DFT results

r²SCANh gives YCuTe2 (yttrium copper telluride) [P2/m, no. 10] a calculated band gap of 0.92 eV. In the lab, YCuTe2 (low-temperature trigonal, P-3m1) shows a band gap of 0.6 eV (ceramic).